Nb2O5 (niobium oxide) [Pmma, orthorhombic], +1% (001) biaxial strain by MACE-MPA-0 (machine-learned potential) → volume 13.3 Å³ per atom [experiment: unstrained Nb2O5 (C2/c): volume = 11.91 Å³/atom (diffraction)]
Al2Ga2N3P [R3m, rhombohedral], +1% (0001) biaxial strain by r2SCAN → volume 13.0 Å³ per atom
Pd-Co compound PdCo3 [P63/mmc, hexagonal], all spins aligned parallel by LDA → net magnetic moment 1.40 μB per atom
Ru-Co compound Ru4Co5 [I4/mmm, tetragonal] by SevenNet-l3i5 (machine-learned potential) (remark: doubtful: it relaxed to a cell whose proportions differ from the given one's by over 8%) → bulk modulus 232 GPa
GdOH [R-3m, rhombohedral] by PBEsol (remark: doubtful) → mean electron effective mass 4.01 electron masses
TaSi3C4 [Amm2, orthorhombic] by PBEsol → density of states within about 0.2 eV of the Fermi level 0.261 states/eV per atom, shear modulus (Hill average) 112.4 GPa, Young's modulus (Hill average) 285.6 GPa, Poisson's ratio (Hill average) 0.271, longitudinal speed of sound in a polycrystal 7.896 km/s, transverse speed of sound in a polycrystal 4.426 km/s
Pb2HfTiO6 [P4/mmm], P4/mmm order with 33% unlike pairs by PBEsol+U (remark: doubtful: it includes the strain energy of another functional's geometry) → energy relative to the Fm-3m order 12.67 meV/atom
Ta2O5 (tantalum oxide) [C2/m, monoclinic] by HSE06 → volume 18.0 Å³ per atom [experiment: Ta2O5 (Pmmm): volume = 12.73 Å³/atom (diffraction)]
Li3SbO4 [I4/mmm, tetragonal], in the unit cell of Li3UO4 by TM (remark: doubtful) → hole mass (harmonic mean over directions) 1.940 m_e
Ag2BaC2O6 [P-3, trigonal] by r2SCAN → mean electron effective mass 0.66 electron masses
As2O3 [R3m, rhombohedral], uniaxial strain ∥ [1-100]: -3%, transverse dimensions constant by GLLB-SC → hole mass (harmonic mean over directions) 1.328 m_e
CaCs2ClI3 [Immm, orthorhombic] by PBEsol → computed band gap 4.11 eV
Si3C4 [C2/m] by HSE06 → lattice constant a 13.18 Å, lattice constant b 3.001 Å, lattice constant c 7.579 Å, density 3.179 g/cm³, mean distance to the nearest neighbour 1.704 Å, β of the conventional cell 112.8 °
ordered Rb0.5K2.5As [P3m1, trigonal] by BEEF-vdW → volume 41.1 Å³ per atom
Al4In2As5Sb [P3m1, trigonal], +1% (0001) biaxial strain by r2SCAN0 → computed band gap 2.06 eV
CeRu2As2 (cerium ruthenium arsenide) [I4/mmm, tetragonal], in the unit cell of CeRu2P2 by LDA → computed band gap 0.00 eV
C4H4As8 [P21/c], at 8 GPa by r2SCAN → volume 14.2 Å³ per atom
W2CrMn3 [R-3m] by PET-OMat-S (machine-learned potential) → bulk modulus 247 GPa
Pt3PdS8 (platinum palladium sulfide) [R-3m, rhombohedral] by LDA → hole mass (harmonic mean over directions) 0.969 m_e
W-Co-Al compound WCo4Al [F-43m, cubic] by vdW-DF-cx → volume 11.5 Å³ per atom
LiYBr4 [P2/m], +2% uniaxial strain along [010], other dimensions held by r2SCAN+D3(BJ) → energy relative to the unstrained cell 1.677 meV/atom, uniaxial stress, positive in tension 0.909 GPa
KLiNb2Se6 [R3] by PBEsol (remark: doubtful) → mean electronic relative permittivity 11.70, long-wavelength refractive index (mean over directions) 3.420
CuLaSb2O7Cl [P4/mmm, tetragonal] by r2SCAN → lattice constant a 3.879 Å, lattice constant c 11.76 Å, density 5.572 g/cm³, mean distance to the nearest neighbour 2.057 Å, shortest distance from La to its first shell of neighbours 2.606 Å, longest distance from La to its first shell of neighbours 2.743 Å
Pt2Ag5Au5 [Pmmm], -1% uniaxial strain along [010] by r2SCAN → longest distance from Au to its first shell of neighbours 2.919 Å, mean transverse strain 0.415 %
Sr2NiWO6 [I4/m], +2% uniaxial strain along [001], other dimensions held by PBEsol (remark: doubtful) → mean electron effective mass 0.81 electron masses
Ta-W-Mo compound Ta2WMo6 [C2/m, monoclinic], [001] axis strained uniaxially by +1% by r2SCAN → volume 16.2 Å³ per atom
Ti2SiMoC4 [P3m1, trigonal] by MACE-MPA-0 (machine-learned potential) → bulk modulus 169 GPa
Cd3Hg2Se3Te2 [R3m, rhombohedral] by PET-OMat-S (machine-learned potential) → elastic constant C44 12.02 GPa, Poisson's ratio (Hill average) 0.337, longitudinal speed of sound in a polycrystal 3.027 km/s, transverse speed of sound in a polycrystal 1.501 km/s, elastic Debye temperature 156.8 K
CBr4 phase II, under 6 GPa pressure by rVV10 → volume 22.8 Å³ per atom [experiment: CBr4 (C2/c) at ambient pressure: volume = 31.88 Å³/atom (diffraction)]
Sc-Zr-V-Bi compound Sc3Zr3VBi2 [P-62m, hexagonal] by PET-OMat-S (machine-learned potential) → volume 23.0 Å³ per atom
alpha-AlTi3C2, -2% (11-20) biaxial strain by PBEsol → volume 12.0 Å³ per atom
C16H24B2P2 [P-1, triclinic], under 1 GPa pressure by mBEEF → computed band gap 4.22 eV